LaN₂OTa (P3₂21, #154) / PBEsol / average volume per atom: 13.1 Å^3/atom
Cu₂Ga₄In (C2/m, #12) / PET-OMAD-S (machine-learned potential) / average volume per atom: 16.9 Å^3/atom
Br₃KYb (Pm3̄m, #221) / PBEsol / average volume per atom: 34.2 Å^3/atom
ordered Sc₀.₂Al₀.₈N (Imm2, #44) / PET-OMAD-S (machine-learned potential) / average volume per atom: 11.2 Å^3/atom
NbS₃Te₃W₂ (Cm, #8), -1.2% isotropic strain within the (100) plane / r2SCAN+D3(BJ) / average volume per atom: 22.3 Å^3/atom
C₄CrTiV₂ (R3m, #160), -0.75% isotropic strain within the (0001) plane / PBEsol / average volume per atom: 8.8 Å^3/atom
Bi₂CdK₂Rb₂ (R3̄m, #166), +2% isotropic strain within the (101̄0) plane / r2SCAN / average volume per atom: 50.9 Å^3/atom
Se₃Ti₂ (R3̄m, #166), ε_[112̄0] = +2%, uniaxial / BEEF-vdW / average volume per atom: 22.1 Å^3/atom
Mo₂Se₈VZr (Pmm2, #25) / HSE06+D3(BJ) / average volume per atom: 19.8 Å^3/atom
Fe6PtPdAg2 (P4mm) / PBEsol / average volume per atom: 13.3 Å^3/atom
BiN₃Pt₂ (P2₁, #4) / PBEsol / average volume per atom: 15.1 Å^3/atom
ZnPo (P63mc), +1% biaxial strain in the (0001) plane / HSE06 / average volume per atom: 32.5 Å^3/atom [experiment: unstrained ZnPo (F-43m): volume = 31.39 Å³/atom (diffraction)]
Cl₆CsKNaY (F4̄3m, #216) / PBEsol / average volume per atom: 29.7 Å^3/atom
monoclinic BiO₃Sr / PBEsol / average volume per atom: 15.4 Å^3/atom [experiment: volume = 15.38 Å³/atom (diffraction)]
ZrCoGe (Pnma), -0.5% biaxial strain in the (001) plane / r2SCAN / average volume per atom: 15.3 Å^3/atom
Ru (Fm-3m) / LDA / average volume per atom: 13.2 Å^3/atom [experiment: Ru (P63/mmc): volume = 13.55 Å³/atom (diffraction)]